Computed values

- barium triselenide (space group Cmcm): PBEsol+D3(BJ) computed E_g 0.34 eV; vs experiment: BaSe3 (P-421m): band gap 1.6 eV (powder, optical absorption edge)
- ZnCdSn3O8 (space group Cm), +1% axial strain in the [010] direction: HSE06 computed E_g 2.97 eV
- CoPtSi2 (space group Pmn21): HSE06 computed E_g 0.00 eV
- TaWRu4Ir2 (space group C2/m): r2SCAN+SOC computed E_g 0.00 eV
- TiNi2 (space group Fd-3m): HSEsol computed E_g 0.00 eV
- PbAs2Te4 (space group R-3m): HSE06 computed E_g 0.78 eV
- nine-layer rhombohedral barium ruthenate, [1-100], [11-20] shear strain component = +3.6%: r2SCAN computed E_g 0.00 eV
- Na2YSbTe4 (space group P2/m): DD-r2SCANH computed E_g 1.61 eV
- ZrTiCo2Cu2In2 (space group P-4m2), -0.8% (110) biaxial strain: r2SCAN computed E_g 0.00 eV
- Sr3SiO (space group Imma): r2SCAN computed E_g 0.41 eV; vs experiment: Sr3SiO (Pnma): band gap 0.84 eV (powder, diffuse reflectance)
- Nb6VAl (space group Pm-3): PBEsol computed E_g 0.00 eV
- ScAlN2 (space group P3m1): PBEsol computed E_g 3.22 eV